Computed values

tetragonal Sr2OPo (P4/nmm, no. 129) | PET-MAD-S 1.6 (machine-learned potential) | lowest zone-center optical phonon frequency (negative if imaginary) 38.60 cm^-1
monoclinic In2Te (C2/m, no. 12), biaxially strained by -1.5% in the (001) plane | HSE06 | calculated band-gap energy 0.0 eV
cubic CaYIr4 (F-43m, no. 216), biaxially strained by +3% in the (001) plane | r2SCAN | DOS near E_F (about ±0.2 eV) 0.868 states/eV per atom | strain-induced change in total energy 24.00 meV/atom | direction-averaged in-plane stress σ_ip (positive for tension) 6.997 GPa
Pt2Al (Fm-3m) | LDA | DOS near E_F (about ±0.2 eV) 0.317 states/eV per atom | average Fermi velocity 9.821 10⁵ m/s
tetragonal ordered Na0.5Li0.5InTe2 (I-4, no. 82) | r²SCAN+D3(BJ) | cell volume per atom 35 A^3/atom
rhombohedral magnesium carbodiimide (MgCN2) (R-3m, no. 166), biaxially strained by -0.5% in the (11-20) plane | mBEEF | cell volume per atom 11 A^3/atom
orthorhombic YScCu2Si2 (Imm2, no. 44) | HSE06 | cell volume per atom 17 A^3/atom
Ca2Ag2Al (Immm) | HSE12s | cell volume per atom 25 A^3/atom
tetragonal BaMg2Ag4 (I4/mmm, no. 139) | PBEsol | elastic stiffness c44 19.81 GPa | ν_VRH 0.322 | polycrystalline longitudinal elastic wave velocity v_l 3.578 km/s | v_t (polycrystal) 1.835 km/s | Debye temperature Θ_D from the average sound velocity 219.9 K
tetragonal AlGaTe5 (I-4, no. 82) | PBEsol (remark: without LO-TO splitting) | highest Γ-point phonon frequency 314 cm^-1
GaAlN2 (Pmmn) | HSE06 | calculated direct gap E_g,dir 3.828 eV
tetragonal TaNi6Cd (P4/mmm, no. 123), lattice parameters set to TaNi6In values | BEEF-vdW | calculated band-gap energy 0.0 eV
monoclinic AlBiS2 (C2/c, no. 15) | optB88-vdW | Debye temperature Θ_D from the average sound velocity 251.6 K
tetragonal BSi2As (I-42d, no. 122) | r2SCAN (remark: doubtful: the gap is so narrow that the bands may be inverted) | CBM effective mass 0.29 mₑ
rhombohedral indium gallium zinc oxide (InGaZnO4) (R3m, no. 160), biaxially strained by -2% in the (0001) plane | HSE06 | calculated direct gap E_g,dir 2.979 eV; vs measured: unstrained InGaZnO4 (R-3m): band gap 3.27 eV (powder, optical gap)
orthorhombic BaAl2Se2Te2 (Cccm, no. 66), uniaxial strain ε = +2% along [100] | PBEsol | ε(0) 10